Calculated properties

formula & symmetry & case & theory & remark & result & lab value \\
\hline
CsCl-type MgPd & Pm-3m & (110) surface, 11.3 Å film & LDA (VWN) & - & density of states within about 0.2 eV of the Fermi level 0.405 states/eV per atom & - \\
tetrataenite (NiFe) & - & (110) face, 7.0-Å-thick slab & DFT-PBEsol & - & net moment 1.65 μB/atom & - \\
ZrTiN2 & P-6m2 & neutral Ti vacancy, 36-atom cell, from the pure elements & DFT-PBEsol & - & defect formation energy 5.09 eV & - \\
HfZrO4 & P21/m & F substituting for O (site 3 of 4), 6.25% F & DFT-PBEsol & - & lattice constant a 5.126 Å; lattice constant b 3.594 Å; lattice constant c 7.152 Å; mean distance from the doped site to its 2 nearest neighbours 2.215 Å; change in volume per atom 0.127 % & - \\
lanthanum silver antimonide LaAgSb2 & P4/nmm & Bi_{Sb} defect (4-fold site), 12.5% Bi substitution & DFT-PBEsol & - & lattice constant a 4.435 Å; lattice constant c 10.44 Å; mean distance from the doped site to its 4 nearest neighbours 2.928 Å; change in volume per atom 0.537 % & - \\
ordered Hf0.5Zr0.5S2 & C2/m & two-dimensional crystal, thickness of 2 layers & PBE+D3(BJ) & - & electron affinity 5.31 eV & - \\
AlSb & F-43m & neutral Al-on-Sb antisite, 32-atom cell, Al-rich & DFT-PBEsol & doubtful & defect formation energy 2.06 eV & - \\
barium strontium niobium oxide BaSr2Nb3O9 & P-3m1 & - & DFT-PBEsol & - & density of states within about 0.4 eV of the Fermi level 0.237 states/eV per atom; energy of mixing from SrNbO3 and BaNbO3 in the Pm-3m structure 1.568 meV/atom & - \\
thallium indium phosphide TlIn2P3 & P3m1 & (11-20) face, 4.2-Å-thick slab & DFT-PBEsol & - & surface energy 0.51 J/m2 & - \\
MgZn3S2Se2 & P3m1 & (11-20) face, 8.0-Å-thick slab & PET-OMat-S (machine-learned potential) & - & surface energy 0.30 J/m2 & - \\
Ti4O5 & I4/m & - & DFT-r2SCAN & - & density of states within about 0.4 eV of the Fermi level 0.428 states/eV per atom & - \\
Sb2S3 & C2/m & sheet, 2 layers & PBE+D3(BJ) & - & calculated band gap 1.06 eV & bulk Sb2S3 (orthorhombic stibnite, Pnma): band gap = 1.7 eV (single crystal, optical absorption) \\
In3PSb2 & Imm2 & (010) face, 20.1-Å-thick slab & PBE+D3(BJ) & doubtful: it includes the strain energy of another functional's geometry & surface energy 0.54 J/m2 & - \\
β-GaSe & - & two-dimensional crystal, thickness of 2 layers & DFT-r2SCAN & - & electron affinity 3.73 eV & GaSe (phase not stated): electron affinity = 3.35 eV \\
TiIr2NbO8 & Cmmm & F substituting for O (next to 2 Ir and 1 Ti), 1 in 16 & DFT-PBE & - & substitution energy -0.30 eV & - \\
InGaNAs & R3m & - & PET-MAD-S 1.6 (machine-learned potential) & without LO-TO splitting & top optical phonon 556 cm-1 & - \\
ScVS2Se2 & P3m1 & Br substituting for S (next to 3 V), 1 in 8 & PBE+D3(BJ) & - & density of states within about 0.4 eV of the Fermi level 0.477 states/eV per atom; spin polarisation near the Fermi level -16.93 %; net spin moment of the cell 2.911 μB; largest spin moment on one atom 0.655 μB & - \\
Y3InAl4O12 & R3 & - & MACE-MPA-0 (machine-learned potential) & - & bulk modulus 174 GPa & - \\
GeSi2 & P3m1 & - & DFT-PBEsol & - & lattice constant a 3.895 Å; lattice constant c 9.515 Å & - \\
potassium sodium chloride K2NaCl3 & P-3m1 & neutral H_{i} defect, 24-site supercell & DFT-PBE & - & largest shift of a host atom 0.043 Å & - \\
ordered Ga0.5Al0.5P & P3m1 & (11-20) face, 5.8-Å-thick slab & SevenNet-0 (machine-learned potential) & - & surface energy 0.72 J/m2 & - \\
TaVNb2O10 & Pm & - & DFT-PBEsol & - & density 4.193 g/cm³; mean distance to the nearest neighbour 1.802 Å; lattice constant a 5.526 Å; lattice constant b 3.474 Å; lattice constant c 11.92 Å; β of the conventional cell 90.93 ° & - \\
yttrium scandium aluminum nitride YSc3AlN5 & Cm & - & DFT-PBEsol & - & density 4.695 g/cm³; mean distance to the nearest neighbour 2.159 Å; lattice constant a 10.47 Å; lattice constant b 3.154 Å; lattice constant c 7.804 Å; β of the conventional cell 118.3 ° & - \\
indium nitride InN & F-43m & (110) face, 10.6-Å-thick slab & DFT-PBEsol & - & calculated band gap 0.43 eV & bulk InN (zincblende, F-43m): band gap = 0.61 eV (direct) \\
potassium iron chloride KFeCl3 & Pnma & (001) face, 14.2-Å-thick slab & DFT-PBEsol & - & mean distance to the nearest neighbour 2.533 Å; distance between the film's outermost nuclei 12.86 Å; shortest distance between two atoms 2.316 Å & - \\
niobium titanium oxide NbTiO4 & P4/mmm & - & DFT-r2SCAN & doubtful & density of states within about 0.4 eV of the Fermi level 0.510 states/eV per atom; spin polarisation near the Fermi level 96.35 % & - \\
intermetallic GaBi & P4/nmm & - & DFT-PBE & - & volume 27.5 Å³/atom & - \\
intermetallic Fe3Co2Ni & Cmmm & (100) face, 7.6-Å-thick slab & DFT-PBEsol & - & net moment 2.09 μB/atom & - \\
MoTe4Br & P-1 & two-dimensional crystal, 1L & r2SCAN+rVV10 & - & ionization energy 5.31 eV & - \\
ordered Sn0.5Ge0.5O2 & Cmmm & neutral V_{O} defect (next to 2 Ge and 1 Sn), 24-site supercell & DFT-PBE & - & mean outward shift of the defect site's first shell of neighbours -0.169 Å; largest shift of a host atom 0.770 Å & - \\
zincblende InAs & F-43m & Zn_{In} defect, 1/16 substitution & PBEsol+D3(BJ) & - & calculated gap between filled and empty levels 0.000 eV & - \\
potassium lanthanum zirconium oxide KLaZr2O6 & P4/mmm & - & SevenNet-0 (machine-learned potential) & - & volume 14.6 Å³/atom & - \\